First-principles data

Task: estimate the LDA result for PtNiSi2 (010) in Pmc21, #26 (17.4 Å film) (remark: doubtful: it includes the strain energy of another functional's geometry).
Answer: E_surf 2.61 J/m²

Task: estimate the LDA result for a 2D sheet of MnPtSeS3 (remark: doubtful).
Answer: E_vac − E_CBM 5.92 eV

Task: estimate the PBEsol result for AlGa2B3N6 (010) in Cm, #8 (12.9 Å film) (remark: doubtful: the cells may differ in a second way, such as a distortion that only some of them made, so their differences needn't come from the stated change).
Answer: E_vac − E_CBM 3.08 eV

Task: estimate the LDA result for CuAlSSe in Cc, #9.
Answer: harmonic average of the effective mass of holes over crystal directions 0.453 m0

Task: estimate the PBE result for Ta6C2N (11-20) in P312, #149 (8.1 Å film) (remark: doubtful: the cell's symmetry or starting geometry may have kept it from a lower structure).
Answer: electron work function 3.75 eV

Task: estimate the PBE+D3(BJ) result for PdNb2S3Se3 in Cm.
Answer: V/N 19.8 Å3/atom

Q: What does PBE0@PBE give for AlTaO4 (001) in C2/m, #12 (6.2 Å film)?
A: The VBM depth below vacuum is 8.48 eV.

Task: estimate the HSE06@PBE result for NaNbO3 in R3c.
Answer: calculated direct band gap 4.569 eV
In the lab, NaNbO3 (Pbcm) shows a smallest direct gap of 4.45 eV (295 K, spectroscopic ellipsometry).

Q: What does vdW-DF2 give for a 2D sheet of SbGaSe2Te in Cm, #8 (1 layer) (remark: doubtful)?
A: The E_vac − E_CBM is 4.30 eV.

Task: estimate the PBE result for the (010) surface of GaAlAsP in Cm (11.8 Å film).
Answer: VBM depth below vacuum 5.29 eV

Q: What does r2SCAN+rVV10 give for Co3Si (0001) in P63/mmc, #194 (7.8 Å film)?
A: The E_surf is 2.79 J/m².

Task: estimate the PBEsol result for hexagonal-diamond Ge (10-10) (10.4 Å film, hydrogen-capped).
Answer: VBM depth below vacuum 4.28 eV

Q: What does HSE06@PBE give for a 2D sheet of ZrSn2S6 in C2/m, #12 (1 layer)?
A: The calculated VBM–CBM gap is 1.93 eV.

Q: What does vdW-DF-cx give for a neutral strontium vacancy in SrPd3O4 in Pm-3n, #223 (32-atom cell)?
A: The average DOS within approximately ±0.4 eV of the Fermi level is 0.524 states/eV per atom.

Task: estimate the PBE result for Ni2Cu3 (001) in C2/m, #12 (4.0 Å film).
Answer: mean nearest-neighbour distance 2.440 angstrom, film thickness (nucleus to nucleus) 2.901 angstrom and shortest interatomic distance 2.437 angstrom

Q: What does PBEsol give for Ta2TiC3 (10-10) in P-3m1, #164 (5.4 Å film)?
A: The mean nearest-neighbour distance is 2.018 angstrom, the film thickness (nucleus to nucleus) is 4.192 angstrom and the shortest interatomic distance is 1.998 angstrom.

Q: What does r2SCAN give for a 2D sheet of W2MoTe2S2Se2?
A: The heat of formation is -0.56 eV/atom.

Task: estimate the PET-OMat-S (machine-learned potential) result for neutral antisite lithium on the silver sublattice in Li2ScAg2 in C2/m, #12 (30-atom cell, from the pure elements).
Answer: defect formation enthalpy ΔH_f 0.65 eV

Task: estimate the r2SCAN result for TiTa2AlC2 in P3m1.
Answer: average DOS within approximately ±0.4 eV of the Fermi level 0.324 states/eV per atom

Q: What does PBEsol give for Pd6Te5Se in R32?
A: The heat of formation is -0.36 eV/atom.

Task: estimate the PBEsol result for gallium substituting for aluminum (site 2 of 4) in InAl2N3 in P3m1, #156 (1 in 12).
Answer: substitutional energy 1.71 eV

Task: estimate the r2SCAN result for Heusler Co2MnGa (110) (8.0 Å film) (remark: doubtful: it includes the strain energy of another functional's geometry).
Answer: E_surf 2.23 J/m²

Task: estimate the PET-OMat-S (machine-learned potential) result for HfZrTi2Si4 in Pm, #6.
Answer: V/N 16.2 Å3/atom

Q: What does LDA give for FeNiB2 (010) in Pmn21, #31 (5.2 Å film) (remark: doubtful)?
A: The average DOS within approximately ±0.2 eV of the Fermi level is 0.932 states/eV per atom.

Q: What does HSE06@PBE give for a 2D sheet of Zn2PCl (remark: doubtful)?
A: The E_vac − E_CBM is 3.61 eV.

Q: What does LDA give for Si3SnC2 in P321?
A: The calculated VBM–CBM gap is 1.00 eV.

Q: What does PBE give for ordered InP0.5As0.5 in Cm, #8?
A: The density ρ is 5.009 g/cm³, the mean nearest-neighbour distance is 2.601 angstrom, the lattice parameter along the a axis is 7.418 angstrom, the b is 12.86 angstrom, the lattice parameter c is 7.415 angstrom and the cell angle beta (conventional cell) is 109.4 °.

Task: estimate the PBE result for Ge2SiN4 in P21/m.
Answer: heat of formation -0.38 eV/atom

Q: What does PBE give for AlCu in R-3m, #166?
A: The lattice parameter along the a axis is 2.787 angstrom and the lattice parameter c is 12.34 angstrom.

Q: What does PBE give for CrTaSe4 in Pmn21, #31?
A: The net spin moment is 0.47 μB/atom.

Task: estimate the PBE+D3(BJ) result for a 2D sheet of ScSbSe2Te in R3m, #160 (2 layers).
Answer: cleavage energy E_cl 0.47 J/m²

Q: What does r2SCAN give for Mg2ZnIn in Imm2, #44?
A: The average DOS within approximately ±0.4 eV of the Fermi level is 0.331 states/eV per atom and the ΔE_mix vs. P-6m2 MgIn and P-6m2 MgZn is 8.307 meV/atom.